Calculated properties

Task: estimate the r2SCAN+rVV10 result for cadmium titanium selenide (Cd14TiSe16) (space group Pma2, #28).
Answer: compression modulus 44 GPa

Task: estimate the r2SCAN+U result for B-V2O5 (space group C2/c).
Answer: shear elastic modulus 65 GPa and Young's modulus E 169 GPa

Task: estimate the GGA-PBEsol result for lanthanum bismuth oxide (LaBi3O6) (space group Ia-3, #206).
Answer: shear elastic modulus 29 GPa and Young's modulus E 80 GPa

Q: What does r2SCAN+U give for orthorhombic Pr2NiO4 (space group Cmce, #64)?
A: The atomic volume is 13.4 Å³ per atom.
Measurements on it find a volume of 13.16 Å³/atom (diffraction).

Task: estimate the r2SCAN+rVV10 result for Mg2GeO4 (space group Imma, #74).
Answer: mass per unit volume 4.32 g/cc, E_hull (compound itself excluded from the hull) 9 meV/atom and cohesive energy of the solid 5.34 eV atom⁻¹
Measurements on Mg2GeO4 (olivine, Pnma) find a density of 4.04 g/cm³.

Q: What does r2SCAN+rVV10 give for a (110)-oriented surface of magnesium platinum telluride (MgPtTe) (space group F-43m, #216)?
A: The work function Φ is 4.02 eV.

Task: estimate the r²SCAN result for scandium zirconium tungsten nitride (Sc5Zr2WN8) (space group C2/m, #12).
Answer: atomic volume 11.2 Å³ per atom

Task: estimate the r2SCAN, harmonic result for Lu15Co16Ni17 intermetallic (space group F-43m, #216).
Answer: lowest Γ-point optical phonon frequency (r2SCAN, negative if imaginary) 30 1/cm, max. phonon frequency at q = 0 (r2SCAN, without NAC) 289 1/cm, lowest r2SCAN phonon frequency at zone-boundary points q = G/2 (negative if imaginary) 6 1/cm, frequency of the most unstable phonon mode from r2SCAN (negative, or 0 if all modes are stable) 0 1/cm, highest lattice vibrational frequency from the r2SCAN meta-GGA 289 1/cm and mode-averaged phonon frequency ω_avg from the r2SCAN meta-GGA 156 1/cm

Q: What does r²SCAN give for Hf2Pt2In intermetallic (space group P4_2/mnm, #136)?
A: The mass per unit volume is 15.02 g/cc, the E_hull (compound itself excluded from the hull) is -26 meV/atom, the cohesive energy of the solid is 6.33 eV atom⁻¹ and the total density of states (TDOS) at EF is 0.46 per eV per atom.

Task: estimate the r²SCAN result for hafnium thallium nitride (Hf2TlN) (space group P6_3/mmc, #194).
Answer: mass per unit volume 14.08 g/cc, cohesive energy of the solid 5.90 eV atom⁻¹ and total density of states (TDOS) at EF 0.372 per eV per atom

Q: What does r2SCAN+U give for silver iron molybdenum oxide (AgFeMo2O8) (space group C2/c, #15)?
A: The ΔHf is -1.67 eV atom⁻¹.

Q: What does HSE06 give for magnesium titanium oxide (Mg6TiO8) (space group C2/m, #12)?
A: The calculated band gap Eg is 4.63 eV.